Computed values

1. AlIr2Cu21 intermetallic (P2/m): DFT (PBEsol) computed band gap 0.00 eV
2. tin hafnium molybdenum sulfide SnHfMoS6 (P3m1): HISS computed band gap 0.00 eV
3. Zr2Au4Ga3 intermetallic (C2/m): hybrid DFT (HSE06) computed band gap 0.00 eV
4. C10H6Se2 (P-1), using the C10H6S2 cell parameters: r2SCAN+D3(BJ)+SOC computed band gap 2.46 eV
5. Mg3HfTi2Ag6 intermetallic (Cmmm), [100] axis strained by +2%, remaining dimensions unchanged: hybrid DFT (HSE06) computed band gap 0.00 eV
6. mercury magnesium zinc selenide Hg2MgZnSe4 (Ama2): hybrid DFT (HSE06) computed band gap 1.03 eV
7. gold gallium chloride AuGaCl4 (I-4): hybrid DFT (HSE06) computed band gap 3.70 eV
8. Sr2RuAlO6 (Fm-3m): hybrid DFT (HSE06) (remark: not the ground state) computed band gap 1.83 eV
9. magnesium cadmium mercury selenide Mg3Cd2HgSe6 (P3m1): hybrid DFT (HSE06) computed band gap 1.61 eV
10. ZrPt2Cu (I4/mmm): DFT (PBEsol) computed band gap 0.00 eV
11. MgCaC2N4 (R-3m): hybrid DFT (HSE06) computed band gap 4.82 eV
12. potassium lutetium telluride KLuTe4 (P4/nbm): PBEsol+SOC computed band gap 0.00 eV
13. HgCd4Te2Se3 (Cm), biaxially strained by +1.5% in the (100) plane: DFT (PBEsol) computed band gap 0.00 eV
14. Heusler GaMnCo2 (Fm-3m), biaxially strained by +3.6% in the (001) plane: PBEsol+DMFT computed band gap 0.00 eV [measured: unstrained GaMnCo2 (Fm-3m): band gap = 0 eV (a metal, no gap)]
15. barium calcium telluride BaCaTe2 (P4/mmm): SCAN computed band gap 1.96 eV
16. sodium niobium sulfide NaNbS2 (P-6m2): hybrid DFT (HSE06) computed band gap 0.99 eV
17. indium selenide In2Se3 (R-3m), at a pressure of 2 GPa: LAK computed band gap 0.00 eV [measured: In2Se3 (β, R-3m) at ambient pressure: band gap = 1.42 eV (single crystal, extrapolated to 0 K, assuming intrinsic conduction, electrical conductivity)]
18. Pb6SSeTe4 (Cm): SCAN+rVV10 computed band gap 0.75 eV
19. GeSe2 (P41212): HSEsol computed band gap 1.77 eV [measured: GeSe2 (amorphous): optical gap = 2.2 eV (optical absorption)]
20. C2H2Cl4 (P21/c), at a pressure of 1 GPa: GW (G0W0 from r2SCAN) computed band gap 8.27 eV
21. Ca5Au4Mg intermetallic (P4/mmm), +1.2% strain applied along the [001] axis: r2SCAN+D3(BJ) computed band gap 0.00 eV
22. TaTe3Se (Ama2): hybrid DFT (HSE06) computed band gap 0.00 eV
23. Mn2Fe2PdNi3 (C2/m): HSEsol computed band gap 0.00 eV
24. Ba2ZrS2Te2 (I4/mmm), -3% uniaxial strain along [001]: PBE0-1/3 computed band gap 1.65 eV